According to GGA-PBEsol, monoclinic Co$_7$Ga$_3$(100) surface (C2/m, #12) (11.3 Å thick film) (remark: doubtful: the cells may differ in a second way, such as a distortion that only some of them made, so their differences needn't come from the stated change) has a specific surface energy of 2.04 J/m2.

At the PET-MAD-S 1.6+D3(BJ) (machine-learned potential) level, GaAlIn3BP6 (Cm) shows an average volume per atom of 20.9 A^3/atom.

At the GGA-PBEsol level, hexagonal magnesia(11-20) surface (P6$_3$mc, #186) (8.1 Å thick film) shows an ionisation energy of 5.55 eV. In experiments on MgO (Fm-3m), the ionisation energy is 6.7 eV (MIES).

According to r²SCAN, a Sb-on-Ge substitution (SbGe) (4-fold site) in tetragonal Ba$_2$Au$_4$ZnGe$_3$ (P-4m2, #115) (6.67% Sb-doped) has a density of states N(E) averaged over approximately E$_F$ ± 0.4 eV of 0.423 states/eV per atom.

According to GGA-PBEsol, monoclinic PtPdTe$_2$Se$_2$ (P2$_1$/c, #14) has a formation enthalpy of -0.27 eV atom⁻¹.

According to r²SCAN, orthorhombic KAs(001) surface (P2$_1$2$_1$2$_1$, #19) (11.5 Å thick film) has a specific surface energy of 0.23 J/m2.

At the r²SCAN level, a Mg-on-Si substitution (MgSi) (site 2 of 7) in monoclinic Si$_7$C (Pm, #6) (1/28 substitution) shows a cell length a of 6.152 Å, a cell parameter along the b axis of 3.617 Å, a lattice parameter c of 6.139 Å, a d$_{avg}$ (doped site to nearest atom) of 2.081 Å and a ΔV/V (per-atom volumes) of -1.498 %.

At the vdW-DF3-opt2 level, monoclinic CuAgHfP$_2$ (Cm, #8) (remark: doubtful: it includes the strain energy of another functional's geometry) shows a formation energy referenced to the P-3m1 phases of Cu$_2$HfP$_2$ and Ag$_2$HfP$_2$ of 31.95 meV atom⁻¹.

According to r²SCAN, a neutral vacant Y site (VY) in tetragonal Y$_2$GaSi$_2$ (P4/mbm, #127) (calculated in a cell of 30 atoms) has an average outward displacement of the defect's nearest neighbors of -0.038 Å and a largest displacement of a host atom of 0.080 Å.

According to TM, an Ag-on-In substitution (AgIn) in rhombohedral MgPd$_3$In$_3$ (R-3m, #166) (1/12 substitution) (remark: doubtful: it includes the strain energy of another functional's geometry) has an energy of substitution of 0.54 eV.

According to HSEsol, tetragonal LaMnFeSi$_2$(100) surface (I-4m2, #119) (5.9 Å thick film) has a total magnetic moment per atom of 1.30 μ_B/atom.

According to HSE06, neutral Cu in an interstitial position (Cu$_{i}$) in monoclinic Mg$_2$Zn$_3$S$_4$Te (Cm, #8) (30-site supercell, all Δμ = 0 relative to the elemental phases) (remark: doubtful: it includes the strain energy of another functional's geometry) has a formation energy E$_f$ of 1.85 eV.

According to DD-PBE0, argyrodite Li$_6$PO$_5$Cl has a calculated largest spacing between adjacent energy levels near the Fermi level of 9.360 eV and a calculated energy separation between the highest filled and lowest empty states of 9.360 eV.

At the N12 level, a neutral Mn-on-P antisite defect (Mn$_{P}$) in triclinic MnVP$_2$O$_8$F$_2$ (P-1, #2) (calculated in a cell of 28 atoms) shows a cell spin magnetic moment of 9.999 Bohr magnetons and a largest single-site spin moment (m$_{max}$) of 3.517 Bohr magnetons.

According to HSE06, triclinic ScPd$_4$Au$_5$ (P-1, #2) has a density of states N(E) averaged over approximately E$_F$ ± 0.2 eV of 0.238 states/eV per atom.

At the rigid-ion Morse (force field) level, trigonal BaCoO$_2$ (P3$_1$21, #152) shows an average volume per atom of 17.3 A^3/atom. Measurements on BaCoO2 (P3121) find a volume of 16.62 Å³/atom (diffraction).

At the r²SCAN level, an As-on-Ge substitution (AsGe) in tetragonal YZrGe (I4/mmm, #139) (1/10 substitution) shows an energy of substitution of -1.05 eV.

According to LDA, orthorhombic gallium(II) sulfide(001) surface (Pnnm, #58) (10.9 Å thick film) (remark: doubtful: it includes the strain energy of another functional's geometry) has a specific surface energy of 0.74 J/m2.

At the r²SCAN level, a Sr-on-Mg substitution (SrMg) in α-magnesium sesquicarbide (1/16 substitution) shows a cell length a of 5.304 Å, a cell parameter along the b axis of 6.443 Å, a lattice parameter c of 3.786 Å, a mean dopant-site bond length (CN = 5) of 2.612 Å and a ΔV/V (per-atom volumes) of 3.285 %.

According to GGA-PBEsol, triclinic copper niobate(100) surface (P-1, #2) (3.6 Å thick film) (remark: not the ground state) has a specific surface energy of 0.59 J/m2.

At the HSE06 level, rhombohedral SrNiSi$_2$ (R3m, #160) shows a density of states N(E) averaged over approximately E$_F$ ± 0.4 eV of 0.256 states/eV per atom.

At the TASK level, neutral H in an interstitial position (H$_{i}$) in orthorhombic Hf$_2$GeSiO$_8$ (Cmmm, #65) (calculated in a cell of 24 atoms) shows a calculated largest spacing between adjacent energy levels near the Fermi level of 2.850 eV and a calculated energy separation between the highest filled and lowest empty states of 0.000 eV.

At the r2SCAN+D3(BJ)-ATM level, a neutral vacant O site (VO) (6-fold site) in orthorhombic BaMgLa$_2$O$_5$ (Immm, #71) (calculated in a cell of 45 atoms) shows a cell spin magnetic moment of 0.000 Bohr magnetons and a largest single-site spin moment (m$_{max}$) of 0.000 Bohr magnetons.

At the GGA-PBEsol level, orthorhombic Mg$_5$Sn$_2$(010) surface (Ibam, #72) (14.1 Å thick film) shows a specific surface energy of 0.69 J/m2.

At the GGA-PBEsol level, a Ge-on-Ga substitution (GeGa) (site 1 of 2) in orthorhombic Ga$_4$Al$_3$P$_7$ (Imm2, #44) (1/8 substitution) shows an energy of substitution of 1.47 eV.

At the HSE06+D3 level, an isolated sheet of rhombohedral PbZnTe$_2$ (R3m, #160) (layer number N = 1) shows a ⟨d$_{NN}$⟩ of 2.777 Å, a distance between the outermost atomic planes of 5.186 Å and a cell length a of 4.339 Å.

At the r²SCAN level, a slab model of the (100) surface of zirconium monosulfide (~9 Å thick) shows a calculated E$_{gap}$ of 0.00 eV.

At the WC level, tetragonal Sc$_4$AsS$_3$(100) surface (I4/mmm, #139) (7.8 Å thick film) (remark: doubtful) shows a density of states N(E) averaged over approximately E$_F$ ± 0.2 eV of 0.487 states/eV per atom.

At the GGA-PBEsol level, an O-on-N substitution (ON) in orthorhombic Zr$_3$GaN (Cmcm, #63) (1/6 substitution) shows a density of states N(E) averaged over approximately E$_F$ ± 0.4 eV of 0.595 states/eV per atom.

At the r²SCAN level, trigonal MgZn$_2$N$_2$(10-11) surface (P-3m1, #164) (10.2 Å thick film) shows a specific surface energy of 1.10 J/m2.

According to SevenNet-0+D3(BJ) (machine-learned potential), As2OSeS (C2/m, #12) has a highest zone-center phonon frequency of the computed cell of 610.8 cm-1.

According to SOGGA, Mg substituting for Mn in Mn3Al9Si (P63/mmc) (1 in 6) (remark: doubtful: the moment doesn't fit the electron count, so bands are partly filled on this k-mesh) has a calculated energy separation between the highest filled and lowest empty states of 0.000 eV.